Simulation summary

Calculations on VSn₃O₈ (space group Immm) with r2SCAN yield a formation energy per atom of -2.1 eV per atom. Calculations on Sc₂In₄O₉ (space group Cm) with SevenNet-0 (machine-learned potential) yield a formation energy per atom of -2.2 eV per atom. Calculations on Li₆CdCl₈ (space group Fm3̄m) with SevenNet-0+D3(BJ) (machine-learned potential) yield a formation energy per atom of -1.8 eV per atom. Calculations on ordered Hf₀.₅Zr₀.₅O₂ (space group Pc) with LDA (remark: doubtful: it includes the strain energy of another functional's geometry) yield a formation energy per atom of -4.0 eV per atom. With PBEsol, we obtain for ordered Sn₀.₅Ge₀.₅Se₀.₅Te₀.₅ (space group R3m) a formation energy per atom of -0.3 eV per atom. With PBE, we obtain for HfSn2GeO8 (space group Pmmm) (remark: doubtful: it includes the strain energy of another functional's geometry) a formation energy per atom of -2.0 eV per atom. With PBE, we obtain for ordered CdSe₀.₁S₀.₁Te₀.₈ (space group Cm) a formation energy per atom of -0.5 eV per atom. Calculations on NiPt₂Fe₃ (space group C2/m) with PBE yield a formation energy per atom of -0.1 eV per atom. With PBEsol, we obtain for BeFeNi₂ (space group P4/mmm) (remark: doubtful: it includes the strain energy of another functional's geometry) a formation energy per atom of -0.2 eV per atom. Calculations on ordered Sn₀.₇₅Ge₁.₂₅SiC (space group Cm) with r2SCAN yield a formation energy per atom of 0.2 eV per atom. Calculations on B31 RhGe with PBE (remark: doubtful: it includes the strain energy of another functional's geometry) yield a formation energy per atom of -0.5 eV per atom. When RhGe (Pnma) is measured, the formation enthalpy is -110 kJ/mol (by direct synthesis calorimetry). With PET-OMAD-S (machine-learned potential), we obtain for Ta₂C (space group R3̄m) a formation energy per atom of -0.6 eV per atom. Experimentally, Ta2C (P-3m1) has a formation enthalpy of -208.4 kJ/mol (298.15 K).